compound  symmetry  system  expt.  functional  remark  result
Ga₅N₃P₂  R3̄m  -  -  HSE06  -  calculated band gap 0.0 eV
Sr₂LaTaSe₆  R3̄  -  -  PET-OMat-S (machine-learned potential)  -  energy of formation -1.5 eV per atom
hcp Al  -  -  -  SevenNet-0 (machine-learned potential)  without LO-TO splitting  top optical phonon 230 cm⁻¹
Ti₂Te  P6₃/mmc  -  -  MACE-MPA-0 (machine-learned potential)  -  lowest optical phonon at the zone centre (negative if imaginary) 65.12 cm⁻¹
RuCu₃  Cmmm  -  -  HSE06  -  bulk modulus 177 GPa
Mg₄Hg₃O₇  I4/mmm  -  -  PBEsol  -  volume 12 Å³ per atom
GaAl₂BSb₄  R3m  -  -  r2SCAN  -  energy of formation 0.0 eV per atom
CuBC₄N₄  P4̄3m  ε_[001] = -3%, uniaxial  -  GW (G0W0 from LDA)  -  calculated band gap 5.2 eV
TiW2Ru  Immm  -  -  r2SCAN  -  energy of formation -0.2 eV per atom
KNO2  Imm2  -  KNO2 (Cm): volume = 18.41 Å³/atom (diffraction)  revPBE0  -  volume 20 Å³ per atom
Hf4InGaC2  P-6m2  -  -  r2SCAN  -  density of states within about 0.2 eV of the Fermi level 0.253 states/eV per atom
Ta4Au  Fmmm  -  -  EAM (force field)  doubtful: it relaxed to a cell whose proportions differ from the given one's by over 8%; without LO-TO splitting  top optical phonon 162 cm⁻¹
Al₆P₃SbAs₂  Cm  -  -  HSEsol  -  calculated smallest direct gap 1.738 eV
LaRu₂Ge₂N  Fmmm  -  -  r2SCAN  -  density of states within about 0.4 eV of the Fermi level 0.487 states/eV per atom; highest zone-centre vibration of the computed cell 795.5 cm⁻¹
Al2PAs  Pmc21  on the lattice of Al2PSb  -  r2SCAN  -  calculated smallest direct gap 2.079 eV
GaAl₃As₃P  R3m  -  -  HSE06  -  calculated band gap 2.0 eV